Calculated properties

orthorhombic lanthanum pyrosilicate (La2Si2O7) in Pnma, (100) facet / DFT (r2SCAN) / E_surf 0.8 J m⁻²
tetragonal MnCu7 in I4/mmm / DFT (r2SCAN) / G 55 GPa / Young's modulus 148 GPa
ScS in P63/mmc, (20-21) surface / r2SCAN+rVV10 / workfunction 3.7 eV
tetragonal Cs2Rh2AlAs2Te2 in P-4m2 / DFT (r2SCAN) / bulk modulus B 39 GPa
SnGeTeSe in R3m / DFT (r2SCAN) / magnetic moment per atom 0.0 μ_B/atom
orthorhombic GdMnFeO5 in Pbam / DFT (r2SCAN) / largest site-resolved magnetic moment 6.86 μB / saturation magnetisation μ_0M_s 0.65 T / energy change from FM to the most stable non-FM ordering -53 meV per magnetic atom
tetragonal SrIr2CdBi2 in P-4m2 / DFT (r2SCAN) / E_form -0.1 eV atom⁻¹
hexagonal ordered ZrAs0.25P0.75 in P-6m2 / DFT (r2SCAN) / E_form -1.5 eV atom⁻¹
Mg3Ti2BeB12 in P6mm / DFT (r2SCAN) / average volume per atom 9 Å3/atom
hexagonal YVB4 in P6/mmm, (10-13) facet / DFT (r2SCAN) / workfunction 3.1 eV
orthorhombic V2W3O12 in Pbcn / r2SCAN+U / average volume per atom 17 Å3/atom
monoclinic Pb2NiTeO6 in C2/m, (101) facet / DFT (r2SCAN) / E_surf 0.8 J m⁻²
Sr2Te7O16 in P1 / DFT (r2SCAN) / average volume per atom 17 Å3/atom
MgBe7Te8 in P213 / r2SCAN+rVV10 with the gap of HSE06, with independent particles / largest principal static electronic refractive index n(0) 2.57 / single-oscillator energy E_0 6.1 eV
monoclinic ordered CuInSe0.5S1.5 in C2 / hybrid DFT (HSE06) / calculated electronic band gap 1.2 eV; vs lab value: CuInSe0.5S1.5 (alloy, I-42d): band gap 1.3 eV (film, spray pyrolysis)
Fe2RuTe6 in P-31m / DFT (r2SCAN) / mass per unit volume 8.22 g/cm3 / energy relative to the most stable decomposition products 72 meV per atom / atomisation energy per atom 3.37 eV atom⁻¹
Ba3Bi2 in Pnma, temperature: 300, bands: hse06, carriers: holes, doping: 19 / r2SCAN's bands fitted to HSE06's (with spin-orbit coupling) / input bandgap (HSE06+SOC) 0.32 eV
rhombohedral ordered Sn0.25Ge0.75S in R3 / r2SCANh / calculated direct gap E_g^dir 2.42 eV / calculated band gap with SOC 2.24 eV / mass per unit volume 3.97 g/cm3 / energy relative to the most stable decomposition products 96 meV per atom; vs lab value: Sn0.25Ge0.75S (Pnma): smallest direct gap 1.43 eV (nanostructure, diffuse reflectance), band gap 1.4 eV (nanostructure, diffuse reflectance)
hexagonal WOsB4 in P-6m2 / DFT (r2SCAN) / magnetic moment per atom 0.0 μ_B/atom
tetragonal Ac2MnO4 in P42/ncm / DFT (r2SCAN) / calculated direct gap E_g^dir 0.91 eV
triclinic ZrTi2O6 in P1 / hybrid DFT (HSE06) / calculated electronic band gap 4.4 eV
hexagonal hafnium(III) nitride (HfN) in P63/mmc, (10-10) facet / DFT (r2SCAN) / workfunction 3.3 eV; vs lab value: HfN (Fm-3m): work function 3.7 eV
rhombohedral sodium metatantalate (NaTaO3) in R3c / DFT (r2SCAN) / G 79 GPa / Young's modulus 200 GPa
tetragonal CaCu2Sn2Te4 in I-4m2 / r2SCAN+rVV10 / mass per unit volume 5.97 g/cm3 / energy relative to the most stable decomposition products 51 meV per atom / atomisation energy per atom 3.55 eV atom⁻¹
trigonal Ge3Te2Cl6 in P-3 / DFT-PBEsol / average volume per atom 33 Å3/atom
orthorhombic Ti3InN in Cmcm, (001) facet / DFT (r2SCAN) / E_surf 1.9 J m⁻²
trigonal YCrWO6 in P312 / DFT (r2SCAN) / bulk modulus B 166 GPa
rhombohedral ScV2MoC3H in R3m, (01-15) facet / DFT (r2SCAN) / E_surf 1.8 J m⁻²
tetragonal CuBO2 in I-4m2 / r2SCAN+U / G 78 GPa / Young's modulus 209 GPa
hexagonal V5Ge3 in P63/mcm / DFT (r2SCAN) / G 89 GPa / Young's modulus 216 GPa
triclinic zinc tungsten oxide (ZnWO4) in P-1 / r2SCAN+U / E_form -2.1 eV atom⁻¹; vs lab value: ZnWO4 (monoclinic, P2/c): formation enthalpy -1273.8 kJ/mol (298 K)
hexagonal zirconium(II) chloride (ZrCl2) in P63/mmc / G₀W₀@r2SCAN (with r2SCAN's spin-orbit coupling added) / calculated E_g^dir (G0W0+SOC) 2.08 eV / calculated ΔE_g (direct minus fundamental, SOC-corrected G0W0) 0.59 eV